Simulation summary

According to HSE06 hybrid DFT, AlCrO3 (space group R-3) has a largest atom-resolved magnetic moment of 2.43 μ_B, a J_s of 0.00 T and an energetic preference for ferromagnetism over the lowest-lying alternative ordering of -78 meV per magnetic atom.
According to r²SCAN+U+rVV10, Fe17O18 (space group P-1) has a largest atom-resolved magnetic moment of 3.92 μ_B, a J_s of 0.00 T and an energetic preference for ferromagnetism over the lowest-lying alternative ordering of -53 meV per magnetic atom.
According to r2SCAN meta-GGA, TiW2Al (space group Fm-3m) has a largest atom-resolved magnetic moment of 0.19 μ_B, a J_s of 0.09 T and a magnitude of the spin polarisation P at the Fermi energy of 9 %.
At the r²SCAN+rVV10 level, Rb2GdScO4 (space group P-31m) (remark: the magnetic order is undecided) shows a largest atom-resolved magnetic moment of 6.86 μ_B, a J_s of 0.21 T and an energetic preference for ferromagnetism over the lowest-lying alternative ordering of -2 meV per magnetic atom.
At the r2SCAN meta-GGA level, Ce3CdAlS7 (space group P63) (remark: the magnetic order is undecided) shows a largest atom-resolved magnetic moment of 0.99 μ_B, a J_s of 0.13 T and an energetic preference for ferromagnetism over the lowest-lying alternative ordering of 0.0 meV per magnetic atom.
According to r2SCAN meta-GGA, Ni2SeS (space group R3m) has a largest atom-resolved magnetic moment of 0.63 μ_B, a J_s of 0.01 T, a magnitude of the spin polarisation P at the Fermi energy of 9 % and an energetic preference for ferromagnetism over the lowest-lying alternative ordering of -8 meV per magnetic atom.
According to r2SCAN meta-GGA, La3Nb4C5 (space group Immm) has a largest atom-resolved magnetic moment of 0.06 μ_B, a J_s of 0.01 T, a magnitude of the spin polarisation P at the Fermi energy of 6 % and an energetic preference for ferromagnetism over the lowest-lying alternative ordering of 7 meV per magnetic atom.
According to r²SCAN+rVV10, strontium pernitride (space group I4/mmm) has a largest atom-resolved magnetic moment of 0.26 μ_B, a J_s of 0.00 T and an energetic preference for ferromagnetism over the lowest-lying alternative ordering of -60 meV per magnetic atom.
At the r2SCAN meta-GGA level, LiCe2Os3 (space group C2/m) (remark: the magnetic order is undecided) shows a largest atom-resolved magnetic moment of 0.58 μ_B, a J_s of 0.11 T and a magnitude of the spin polarisation P at the Fermi energy of 49 %.
According to r2SCAN meta-GGA, Fe2Co3Al (space group P-3m1) has a largest atom-resolved magnetic moment of 3.00 μ_B, a J_s of 1.70 T, a magnitude of the spin polarisation P at the Fermi energy of 100 % and an energetic preference for ferromagnetism over the lowest-lying alternative ordering of 141.9 meV per magnetic atom.
According to r2SCAN meta-GGA, Cr2(TeO3)3 (space group P-3c1) (remark: the magnetic order is undecided) has a largest atom-resolved magnetic moment of 2.38 μ_B, a J_s of 0.00 T and an energetic preference for ferromagnetism over the lowest-lying alternative ordering of -17 meV per magnetic atom.
At the r2SCAN meta-GGA level, Mn2Ni4InGa (space group P4/mmm) shows a largest atom-resolved magnetic moment of 3.83 μ_B, a J_s of 1.07 T, a magnitude of the spin polarisation P at the Fermi energy of 4 % and an energetic preference for ferromagnetism over the lowest-lying alternative ordering of 48 meV per magnetic atom. As measured, Mn2Ni4InGa (alloy, Fm-3m) has a saturation moment per atom of 1.034 μB (6 K, SQUID magnetometry).
According to r2SCAN meta-GGA, NiCoRh4O8 (space group F-43m) (remark: the magnetic order is undecided) has a largest atom-resolved magnetic moment of 2.38 μ_B, a J_s of 0.08 T and an energetic preference for ferromagnetism over the lowest-lying alternative ordering of -7 meV per magnetic atom.
According to r²SCAN+rVV10, GdSBr (space group Pmmn) has a largest atom-resolved magnetic moment of 6.96 μ_B, a J_s of 0.00 T and an energetic preference for ferromagnetism over the lowest-lying alternative ordering of -4 meV per magnetic atom.
According to r2SCAN meta-GGA, Ni5Nb3O12 (space group R3) has a largest atom-resolved magnetic moment of 1.60 μ_B, a J_s of 0.28 T, a magnitude of the spin polarisation P at the Fermi energy of 97 % and an energetic preference for ferromagnetism over the lowest-lying alternative ordering of -6 meV per magnetic atom.
According to r2SCAN meta-GGA, X1-gadolinium orthosilicate (remark: the magnetic order is undecided) has a largest atom-resolved magnetic moment of 6.87 μ_B, a J_s of 0.00 T and an energetic preference for ferromagnetism over the lowest-lying alternative ordering of -2 meV per magnetic atom.
According to r2SCAN meta-GGA, Co2MnAl (space group Fm-3m) has a largest atom-resolved magnetic moment of 2.86 μ_B, a J_s of 1.06 T, a magnitude of the spin polarisation P at the Fermi energy of 37 % and an energetic preference for ferromagnetism over the lowest-lying alternative ordering of 40 meV per magnetic atom. Experimentally, it has a saturation magnetisation of 0.988 T (bulk).
According to r2SCAN meta-GGA, Fe3Ge (space group Fm-3m) has a largest atom-resolved magnetic moment of 2.71 μ_B, a J_s of 1.76 T, a magnitude of the spin polarisation P at the Fermi energy of 47 % and an energetic preference for ferromagnetism over the lowest-lying alternative ordering of 96 meV per magnetic atom. Experimentally, it has a saturation moment per atom of 1.323 μB (saturation magnetisation). Experimentally, Fe3Ge (Pm-3m) has an ordered moment of 2.2 μB (for Fe, magnetization and Mossbauer spectroscopy).
According to r²SCAN+U, ordered aeschynite-type YFeWO6 has a largest atom-resolved magnetic moment of 3.96 μ_B, a J_s of 0.00 T and an energetic preference for ferromagnetism over the lowest-lying alternative ordering of -13 meV per magnetic atom.
At the r²SCAN+U level, Y3MoO7 (space group C2221) (remark: the magnetic order is undecided) shows a largest atom-resolved magnetic moment of 0.53 μ_B, a J_s of 0.08 T and an energetic preference for ferromagnetism over the lowest-lying alternative ordering of 0.0 meV per magnetic atom.
At the r2SCAN meta-GGA level, V3Pd22In7 (space group Cmmm) (remark: the magnetic order is undecided) shows a largest atom-resolved magnetic moment of 1.39 μ_B, a J_s of 0.00 T and a magnitude of the spin polarisation P at the Fermi energy of 0.00 %.
According to r²SCANh, RbCrTe2 (space group R-3m) (remark: the magnetic order is undecided) has a largest atom-resolved magnetic moment of 3.37 μ_B, a J_s of 0.28 T and an energetic preference for ferromagnetism over the lowest-lying alternative ordering of 0.0 meV per magnetic atom.
According to r2SCAN meta-GGA, NbMo3O11 (space group R3m) (remark: the magnetic order is undecided) has a largest atom-resolved magnetic moment of 0.37 μ_B, a J_s of 0.05 T, a magnitude of the spin polarisation P at the Fermi energy of 87 % and an energetic preference for ferromagnetism over the lowest-lying alternative ordering of 0.0 meV per magnetic atom.
At the r2SCAN meta-GGA level, EuZn7V16O48 (space group C2/m) (remark: the magnetic order is undecided) shows a largest atom-resolved magnetic moment of 6.36 μ_B, a J_s of 0.10 T and an energetic preference for ferromagnetism over the lowest-lying alternative ordering of 0.0 meV per magnetic atom.
At the r²SCAN+U level, LaMoO4 (space group C2/c) shows a largest atom-resolved magnetic moment of 0.48 μ_B, a J_s of 0.00 T and an energetic preference for ferromagnetism over the lowest-lying alternative ordering of -2 meV per magnetic atom.
According to r²SCAN+U, CaY6Mn5O18 (space group P1) has a largest atom-resolved magnetic moment of 3.38 μ_B, a J_s of 0.64 T and an energetic preference for ferromagnetism over the lowest-lying alternative ordering of 5 meV per magnetic atom.
According to r2SCAN meta-GGA, NiPt2Hg2 (space group I4/mmm) has a largest atom-resolved magnetic moment of 1.10 μ_B, a J_s of 0.00 T, a magnitude of the spin polarisation P at the Fermi energy of 0.00 % and an energetic preference for ferromagnetism over the lowest-lying alternative ordering of -6 meV per magnetic atom.
At the r2SCAN meta-GGA level, Si24O48(O2) (space group I-4m2) (remark: the magnetic order is undecided) shows a largest atom-resolved magnetic moment of 0.57 μ_B, a J_s of 0.02 T and an energetic preference for ferromagnetism over the lowest-lying alternative ordering of 0.0 meV per magnetic atom.
At the r²SCAN+U level, NiMn2TiO6 (space group R-3) shows a largest atom-resolved magnetic moment of 4.09 μ_B, a J_s of 0.00 T and an energetic preference for ferromagnetism over the lowest-lying alternative ordering of -30 meV per magnetic atom.
According to r2SCAN meta-GGA, CsZr28Se30 (space group Pmm2) (remark: the magnetic order is undecided) has a largest atom-resolved magnetic moment of 0.23 μ_B, a J_s of 0.00 T, a magnitude of the spin polarisation P at the Fermi energy of 0.00 % and an energetic preference for ferromagnetism over the lowest-lying alternative ordering of -4 meV per magnetic atom.
According to r2SCAN meta-GGA, Ni5GeTe2 (space group I4/mmm) has a largest atom-resolved magnetic moment of 0.32 μ_B, a J_s of 0.00 T, a magnitude of the spin polarisation P at the Fermi energy of 0.00 % and an energetic preference for ferromagnetism over the lowest-lying alternative ordering of -8 meV per magnetic atom.
At the r2SCAN meta-GGA level, LiZr3Zn2N (space group Fd-3m) shows a largest atom-resolved magnetic moment of 0.19 μ_B, a J_s of 0.17 T, a magnitude of the spin polarisation P at the Fermi energy of 29 % and an energetic preference for ferromagnetism over the lowest-lying alternative ordering of 10 meV per magnetic atom.